First-principles data

| Crystal | Symmetry | System | Method | Cell volume per atom [Å³/atom] | measured |
|---|---|---|---|---|---|
| SrSnO3 (strontium stannate) | Imma, No. 74 | - | r²SCAN | 13.3 | SrSnO3 (Pnma): volume 13.07 Å³/atom (diffraction) |
| rhombohedral neodymium oxyfluoride | - | under biaxial strain of -4.5% in the (0001) plane | GGA-PBEsol | 13.7 | unstrained NdOF (R-3m): volume 14.74 Å³/atom (diffraction) |
| Al3InN4 | P-43m, No. 215 | - | PET-MAD-S 1.6 (machine-learned potential) | 11.6 | - |
| AuCuIn8 | C222, No. 21 | - | MACE-MPA-0 (machine-learned potential) | 24.8 | - |
| CuCoPtNi | Pmmm, No. 47 | under biaxial strain of +0.75% in the (100) plane | PET-OMat-S (machine-learned potential) | 12.5 | - |
| Sn3GeSi3 | Cm, No. 8 | - | LDA | 25.0 | - |
| HfMoN2 | P-6m2, No. 187 | under biaxial strain of +2.4% in the (11-20) plane | GGA-PBE | 11.4 | - |
| FeNbO4 (iron orthoniobate) | Cmmm, No. 65 | spin-unpolarized | WC | 10.2 | FeNbO4 (P2/c): volume 10.82 Å³/atom (diffraction) |